Calculated properties

Calculations on B2 TiRu (Pm-3m) with DFT-PBE (remark: without LO-TO splitting) yield a top zone-centre optical mode of 217 1/cm.
With DFT-PBEsol, we obtain for CsBrF₆ (R-3) (remark: without LO-TO splitting) a top zone-centre optical mode of 552 1/cm. Experimentally, it has a highest zone-centre phonon of 562 cm⁻¹ (powder, Raman).
Calculations on SrPd₅ (P6/mmm) with PET-OMAD-S (machine-learned potential) (remark: without LO-TO splitting) yield a top zone-centre optical mode of 254 1/cm.
Calculations on TaVN₂ (Pmm2) with DFT-PBEsol (remark: without LO-TO splitting) yield a top zone-centre optical mode of 648 1/cm.
Calculations on Heusler LiNi2Ge (Fm-3m) with DFT-PBEsol (remark: without LO-TO splitting) yield a top zone-centre optical mode of 476 1/cm.
With DFT-PBEsol, we obtain for LiI (Fm-3m) (+2% uniaxial deformation along [001], cell otherwise fixed) (remark: without LO-TO splitting) a top zone-centre optical mode of 166 1/cm. Measurements on LiI (Fm-3m) find a highest zone-centre phonon of 144 cm⁻¹ (film, far-infrared transmission).
With DFT-PBEsol, we obtain for Mg₃S₂ (R32) (remark: without LO-TO splitting) a top zone-centre optical mode of 283 1/cm.
With SevenNet-0 (machine-learned potential), we obtain for Zn₂SSe (P3m1) (remark: without LO-TO splitting) a top zone-centre optical mode of 261 1/cm.
Calculations on CdAs₂O₆ (P-31m) with PET-OMat-S (machine-learned potential) (remark: without LO-TO splitting) yield a top zone-centre optical mode of 705 1/cm.
Calculations on AuAg₂Sn (P-3m1) with PET-MAD-S 1.6 (machine-learned potential) (remark: without LO-TO splitting) yield a top zone-centre optical mode of 158 1/cm.
Calculations on L12 ScGa₃ with DFT-PBEsol (remark: without LO-TO splitting) yield a top zone-centre optical mode of 257 1/cm.
Calculations on TaNbC₂ (P-4m2) with DFT-r2SCAN (remark: without LO-TO splitting) yield a top zone-centre optical mode of 721 1/cm.